Simulation summary

Crystal & Space group & System & lab value & Method & Remark & Result \\
\hline
YLuSi2O7 & C2 & - & - & PBE & doubtful & hole effective mass (harmonic mean over directions) 2.598 mₑ \\
SnSSe & - & free-standing 2D crystal, uniaxially strained in-plane by +1.5%, normal to a shortest lattice vector, remaining dimensions unchanged & - & r2SCAN & - & theoretical direct band gap 1.669 eV \\
Cu2PbGeS4 & I-4 & -1.2% (001) biaxial strain & - & PBEsol & - & electron effective mass 0.43 mₑ \\
SiSn & Cm & +2% (001) biaxial strain & - & PBEsol & doubtful & density of states within about 0.4 eV of the Fermi energy 0.426 states/eV per atom; strain energy per atom 3.304 meV atom⁻¹ \\
PdNiSi2 (palladium nickel silicide) & Pmc21 & uniaxially strained by -1% along [001] & - & PBEsol & doubtful & strain energy per atom 0.938 meV atom⁻¹ \\
Ca2BiNbO6 (calcium bismuth niobium oxide) & Pmm2 & - & - & LDA & doubtful & hole effective mass (harmonic mean over directions) 1.145 mₑ \\
Mn3FeGe4 (manganese iron germanide) & R3 & at 4 gigapascals & - & PBE & - & density of states within about 0.2 eV of the Fermi energy 0.527 states/eV per atom; spin polarization around the Fermi energy -50.70 %; maximum site-projected spin moment 2.072 μ_B \\
Au & - & - & bulk modulus 171.7 GPa (cubic, 298 K, adiabatic) & PBE & - & K0 138 GPa \\
Mn3Ge (manganese germanide) & Pm-3m & - & - & revTPSS & doubtful: it includes the strain energy of another functional's geometry & energy relative to the P63/mmc phase 11.31 meV atom⁻¹ \\
CuInSSe & R3m & - & CuInSSe (alloy, I-42d): band gap 1.2 eV & HSE06 & - & theoretical direct band gap 0.322 eV \\
B6AlSb7 & Cm & uniaxially strained by -2.4% along [100] & - & PET-OMAD-S+D3(BJ) (machine-learned potential) & - & V/N 18.4 Å3/atom \\
Cu4Ag2GaSn & Amm2 & +2% biaxial strain in the (010) plane, other dimensions held & - & r2SCAN & - & theoretical energy gap 0.00 eV \\
PbSnO2Te & I4mm & - & - & WC & - & theoretical energy gap 0.00 eV \\
MnFe3Pt4 intermetallic & I4/mmm & - & - & revTPSS & not the ground state & theoretical energy gap 0.00 eV \\
LiPdGa2 intermetallic & P4/mmm & P4/mmm atomic arrangement with 67% mixed pairs & - & AM05 & - & density of states within about 0.4 eV of the Fermi energy 0.335 states/eV per atom \\
Ag7CuNi4Sn4 intermetallic & Pm & +2% (010) biaxial strain & - & LDA & - & density of states within about 0.4 eV of the Fermi energy 0.456 states/eV per atom \\
SnTiC2 (tin titanium carbide) & R-3m & - & - & PBEsol & - & V/N 11.6 Å3/atom \\
CrMoO6 & P4/mmm & at 5 GPa & - & PBE & - & magnetic moment 0.04 μB per atom \\
VWO5 (vanadium tungsten oxide) & I4mm & at 1.5 gigapascals & - & PBEsol & - & theoretical energy gap 0.00 eV \\
Y3PbC (yttrium lead carbide) & Pm-3m & - & - & LDA & - & density of states within about 0.2 eV of the Fermi energy 0.418 states/eV per atom; Voigt–Reuss–Hill shear modulus 67.02 GPa; Hill Young's modulus EH 161.3 GPa; c11 198.5 GPa; c12 36.60 GPa; c44 59.07 GPa \\
La2YScO6 (lanthanum yttrium scandium oxide) & Amm2 & at 5 gigapascals & - & HSE06 & - & theoretical energy gap 4.88 eV \\
Sr2SnZrO6 (strontium tin zirconium oxide) & Fm-3m & - & - & r2SCAN & - & volumetric mass density 5.789 g/cm3; avg. NN distance rNN 2.212 Å; length of lattice vector a 8.204 Å; mean distance between the strontium site and the 12 closest atoms 2.900 Å \\
AlSb & - & sheet & - & PBEsol & - & frequency of the lowest Γ-point optical mode (negative values denote imaginary frequencies) 52.93 cm⁻¹ \\
TaWMo2S8 (tantalum tungsten molybdenum sulfide) & Imm2 & +2.4% (010) biaxial strain & - & r2SCAN+D3(BJ) & - & length of lattice vector a 3.287 Å; length of lattice vector b 24.32 Å; lattice constant c 5.700 Å; volumetric mass density 5.927 g/cm3; avg. NN distance rNN 2.428 Å; minimum first-shell coordination distance d_min of Ta 2.449 Å \\
La2YLuO6 (lanthanum yttrium lutetium oxide) & P3m1 & - & - & PBE & - & V/N 15.1 Å3/atom \\
SbSI & Pnma & Pnma symmetry before optimization & SbSI (phase not stated): formation enthalpy -25.4 kcal/mol (vapour pressure measurement) & PET-OMAD-S+D3(BJ) (machine-learned potential) & - & enthalpy of formation -0.60 eV/atom \\
Mg2Cu4S3Te3 & P3m1 & - & - & PBEsol & - & density of states within about 0.4 eV of the Fermi energy 0.532 states/eV per atom \\
Ge3SnTi2O9 & P4/mmm & - & - & PBE & - & electron effective mass 0.30 mₑ \\
perovskite SrCoO3 & - & -1.6% (001) biaxial strain & - & SCAN & - & theoretical energy gap 0.00 eV \\
NbMoSe2Te2 & P-6m2 & at 4.5 gigapascals & - & LDA & - & theoretical energy gap 0.00 eV \\
LiCuO2 (lithium copper oxide) & P3m1 & - & - & revPBE & - & theoretical energy gap 0.00 eV \\
FePt3Ni2 intermetallic & P2/m & +0.8% (001) biaxial strain & - & PBEsol & - & V/N 13.2 Å3/atom \\